Within PBE0, Sr2ZrPbO6 (Amm2) is found to have a theoretical minimum direct band gap of 3.445 eV.

In experiments on unstrained InGaS3 (P61), the band gap is 2.73 eV (imaging spectroscopic ellipsometry). Within HSE06@PBE, InGaS3 (R-3) (+1.5% uniaxial strain along [0001], other dimensions held) (remark: doubtful: the step to a band edge, which was taken from another method's bands, may not hold here) is found to have a theoretical minimum direct band gap of 1.122 eV.

Within revPBE+D3(BJ), Si3P4 (#173) is found to have a theoretical minimum direct band gap of 0.714 eV.

Within HSE06@PBE, an ultrathin sheet of MgCl2 is found to have a theoretical minimum direct band gap of 7.485 eV.

GaAlTeO6 (P-421m) was studied in LDA, where its theoretical minimum direct band gap equals 1.180 eV.

ordered SnS1.5Te0.5 (#166) (+2% axial strain in the [11-20] direction) was studied in HSE03, where its theoretical minimum direct band gap equals 0.472 eV.

Within PBE+D3, AuBr (#141) (at 2 GPa) is found to have a theoretical minimum direct band gap of 1.660 eV.

Experiment gives unstrained SiC (cubic, F-43m) a smallest direct gap of 6.0 eV (300 K). 8H-SiC (#186) (+1.5% axial strain in the [11-20] direction) was studied in HSE06, where its theoretical minimum direct band gap equals 3.830 eV.

ordered Sn0.5Si0.5O2 (#47) (at 20 GPa) was studied in PBE+D3(BJ), where its theoretical minimum direct band gap equals 2.709 eV.

Within HSE06@PBE, Tl2LiInCl6 (#123) is found to have a theoretical minimum direct band gap of 2.633 eV.

Within PBE, ZrS2 (#14) is found to have a theoretical minimum direct band gap of 0.924 eV.

Y5GaN6 (#187) was studied in PBEsol, where its theoretical minimum direct band gap equals 0.972 eV.

Measurements on GaAs (cubic, F-43m) find a band gap of 1.42 eV (direct). Within PBEsol, wurtzite GaAs (#186) is found to have a theoretical minimum direct band gap of 0.618 eV.

Measurements on BaTiO3 (P4mm) find a smallest direct gap of 3.05 eV (298 K, optical absorption). Within PBE0, tetragonal BaTiO3 is found to have a theoretical minimum direct band gap of 4.447 eV.

Within HSE06@PBE, Na3AsS4 (#217) is found to have a theoretical minimum direct band gap of 2.544 eV.

Within AM05, Pb3SnTe4 (#123) is found to have a theoretical minimum direct band gap of 0.372 eV.

Mg2CdO3 (#12) (under biaxial strain of +1.5% in the (100) plane, other dimensions fixed) was studied in r2SCAN+D4, where its theoretical minimum direct band gap equals 2.855 eV.

Within PBE+D3, ordered CdS0.875Se0.125 (#156) (+4.5% strain along [1-100], no Poisson relaxation) is found to have a theoretical minimum direct band gap of 0.729 eV.

Within GW (G₀W₀@PBE), sinoite (Si2N2O) is found to have a theoretical minimum direct band gap of 7.093 eV.

B2CS (R3m) (at 3 GPa) was studied in HSE06@PBE, where its theoretical minimum direct band gap equals 4.068 eV.

HfSn3S7Se (P3m1) (at 6 GPa) was studied in LDA, where its theoretical minimum direct band gap equals 0.821 eV.

AlBN2 (P3m1) (at 10 GPa) was studied in GW (G₀W₀@PBE), where its theoretical minimum direct band gap equals 6.601 eV.

Within PBEsol, InGa3Al2N6 (P3m1) (+2.4% biaxial strain in the (0001) plane, other dimensions held) is found to have a theoretical minimum direct band gap of 0.860 eV.

Within PBEsol, an ultrathin sheet of ordered W0.5Mo0.5Te2 is found to have a theoretical minimum direct band gap of 1.177 eV.

A sheet of InSbSe2Te was studied in PBE, where its theoretical minimum direct band gap equals 1.159 eV.

ordered GaTe0.25Se0.75 (#164) (P-3m1-type order, 0% pairs of dissimilar atoms) was studied in HSE06, where its theoretical minimum direct band gap equals 1.482 eV.

RbTlBr4 (P21/c) was studied in MS2, where its theoretical minimum direct band gap equals 1.495 eV.

Within r2SCAN+D3(BJ), ordered In0.5GaAl0.5O3 (#146) is found to have a theoretical minimum direct band gap of 3.160 eV.

Within PBE, ordered In0.25Ga0.25Al0.5Sb (#156) (under biaxial strain of -3% in the (0001) plane, other dimensions fixed) is found to have a theoretical minimum direct band gap of 0.246 eV.

Within HSE06@PBE, ordered Ga0.5Al0.5Sb (#156) is found to have a theoretical minimum direct band gap of 0.730 eV.

TiSiO4 (#216) (at 6 GPa) was studied in PBE0, where its theoretical minimum direct band gap equals 7.113 eV.

Within PBE, CdAl2HfO6 (#164) ((0001) plane strained biaxially by +3%) is found to have a theoretical minimum direct band gap of 1.832 eV.